Calculated properties

crystal; space group; lab value; method; result
rhombohedral Ce15B8N25; R-3c, no. 167; -; BLYP; μ_spin(Ce) 0.56 Bohr magnetons
hexagonal Ce3Ga3Ge2O10S3; P-62c, no. 190; -; optB86b-vdW; μ_spin(Ce) 0.92 Bohr magnetons
CeRhIn5; P4/mmm; ordered moment = 0.75 μB (for Ce); LAK; μ_spin(Ce) 1.03 Bohr magnetons
orthorhombic CsCeCdSe3; Cmcm, no. 63; -; r²SCAN+D4; μ_spin(Ce) 1.02 Bohr magnetons
tetragonal CeRu2Si2; I4/mmm, no. 139; -; PBE0; μ_spin(Ce) 0.97 Bohr magnetons
CeCo3B2; P6/mmm; -; r²SCAN0; "μ_spin(Ce) 1.07 Bohr magnetons; μ_spin(Co) 1.70 Bohr magnetons"
CePt; Cmcm; -; BEEF-vdW; μ_spin(Ce) 0.00 Bohr magnetons
filled skutterudite CeOs4P12; -; -; MS2; μ_spin(Ce) 0.59 Bohr magnetons
monoclinic Tl2CeP2S7; P21/c, no. 14; -; r2SCAN; μ_spin(Ce) 0.99 Bohr magnetons
CeB4; P4/mbm; -; PBE; μ_spin(Ce) 0.00 Bohr magnetons
cubic Ce3Pd3Bi4; I-43d, no. 220; -; MS2; μ_spin(Ce) 0.00 Bohr magnetons
orthorhombic CeRhAs; Pnma, no. 62; -; B3LYP; μ_spin(Ce) 1.00 Bohr magnetons
A-type Ce2O3; -; -; LDA; μ_spin(Ce) 0.77 Bohr magnetons
cubic CeIn3; Pm-3m, no. 221; ordered moment = 0.65 μB (AuCu3 type, for Ce); BLYP; μ_spin(Ce) 0.97 Bohr magnetons
CeCu2Si2; I4/mmm; ordered moment = 0.1 μB (for Ce, spin-density wave, stoichiometric, approximate, neutron scattering); optB88-vdW; μ_spin(Ce) 0.53 Bohr magnetons
cubic CeS; Fm-3m, no. 225; ordered moment = 0.57 μB (cubic, for Ce, 4.2 K); rVV10; μ_spin(Ce) 0.68 Bohr magnetons